Simulation summary

HSE06 run on Fe5 Pd3 Pt2 (space group P2/m, #10) finished: maximum local spin moment = 3.552 μB
r2SCAN+D3(BJ) run on β-oxygen (space group R-3m, #166), P = 0.5 GPa finished: maximum local spin moment = 0.833 μB
r2SCAN+SOC run on Pb2FeTaO6 (lead iron tantalate) (space group Pmm2, #25) (remark: not the ground state) finished: maximum local spin moment = 4.122 μB, maximum absolute local orbital moment = 0.013 μB [measured: Pb2FeTaO6 (alloy, R3m): ordered moment = 3.08 μB (for Fe, 10 K, neutron powder diffraction)]
PBE run on Cr3Co3C (space group Fd-3m) finished: maximum local spin moment = 0.930 μB
r2SCAN run on glaserite-type K3ErV2O8 (space group P-3m1, #164) finished: maximum local spin moment = 2.926 μB
B3LYP run on O8 Rh1 S1 Se1 (space group Cm, #8), P = 2 GPa finished: maximum local spin moment = 0.536 μB
HSE06 run on As1 Cd1 Eu2 Sb1 (space group Cmc21, #36) finished: maximum local spin moment = 6.716 μB
LDA run on Co2 Mn1 Ta1 (space group P4/mmm, #123), 120° spin spiral (remark: doubtful) finished: maximum local spin moment = 1.053 μB, energy difference ΔE with respect to the FM-initialised solution = 25.37 meV per Mn atom
WC run on GdKSe2 (space group R-3m) finished: maximum local spin moment = 6.929 μB
HSE06 run on PbNi2Cl6 (space group P-31m) finished: maximum local spin moment = 1.659 μB
HSE06 run on CrTe2 (space group C2/m), spins 120° spiral finished: maximum local spin moment = 3.129 μB
TPSS run on VCl3 (vanadium(III) chloride) (space group R-3, #148) finished: maximum local spin moment = 1.812 μB
r2SCAN run on NiCr2SnO6 (space group R3), +0.75% biaxial strain in the (11-20) plane finished: maximum local spin moment = 2.909 μB, strain energy = 1.090 meV/atom, mean in-plane normal stress in the tension-positive convention = 2.542 GPa
HSEsol run on Pu4 S3 Se1 (space group Pm-3m, #221), ε_biax = +1.6% in the (001) plane finished: maximum local spin moment = 5.145 μB
r2SCAN run on NaCrO2 (space group C2/m), on the lattice of InCrO2 finished: maximum local spin moment = 2.806 μB
HSE06 run on Ag2 Co1 Cs2 Mg1 S4 (space group C222, #21) finished: maximum local spin moment = 2.560 μB, median of the energy distribution of optical transitions = 7.181 eV